First-principles data

rVV10 run on GeSiO4 (space group P21, no. 4), -1.2% biaxial strain in the (100) plane finished: theoretical Eg^dir = 3.637 eV
HSE06@PBE run on Cs2SnI6 (space group Fm-3m), +1% uniaxial strain along [111] finished: theoretical Eg^dir = 0.978 eV
GLLB-SC run on HfSi2N4 (space group P21/m, no. 11) finished: theoretical Eg^dir = 4.249 eV
HSE06@PBE run on In4Te2SeS (space group P3m1, no. 156), -1% biaxial strain in the (0001) plane finished: theoretical Eg^dir = 0.623 eV
GW (G0W0@PBE) run on InAl3P4 (space group R3m, no. 160) finished: theoretical Eg^dir = 2.671 eV
PBEsol run on AlN (space group Fm-3m) finished: theoretical Eg^dir = 5.591 eV; vs measured: AlN (F-43m): smallest direct gap = 5.93 eV (film, spectroscopic ellipsometry)
PBE run on WTiMoS6, sheet, +0.5% uniaxial strain in its plane, at right angles to a shortest lattice vector finished: theoretical Eg^dir = 0.305 eV
PBE0@PBE run on InGaN2 (space group P3m1, no. 156), -1% uniaxial strain along [11-20] finished: theoretical Eg^dir = 1.934 eV; vs measured: In0.5Ga0.5N (alloy, wurtzite, P63mc): band gap = 1.75 eV (film, 295 K, optical absorption)
PBEsol run on Sc3GaO6 (space group R3, no. 146), -3% biaxial strain in the (11-20) plane finished: theoretical Eg^dir = 4.391 eV
LDA run on SnGe4STe4 (space group R3m, no. 160) finished: theoretical Eg^dir = 0.606 eV
B3PW91 run on Ge3Si (space group P3m1, no. 156), -4.5% biaxial strain in the (0001) plane finished: theoretical Eg^dir = 1.492 eV
HSE06@PBE run on CaZrO2I2 (space group P4mm), at 0.5 GPa finished: theoretical Eg^dir = 3.613 eV
PBE+D3(BJ) run on As2Se3 (diarsenic triselenide) (space group C2/m, no. 12), +2% uniaxial strain along [001], other dimensions held finished: theoretical Eg^dir = 0.687 eV; vs measured: unstrained As2Se3 (phase not stated): smallest direct gap = 2.0 eV (single crystal, 300 K, optical absorption)
HSE06 run on In3BN4 (space group Pm, no. 6) finished: theoretical Eg^dir = 0.988 eV
GW (G0W0@PBE) run on KNa2Cl3 (space group Immm, no. 71) finished: theoretical Eg^dir = 7.846 eV
HSE06 run on Ba3Y2S6 (space group I4/mmm, no. 139) finished: theoretical Eg^dir = 2.498 eV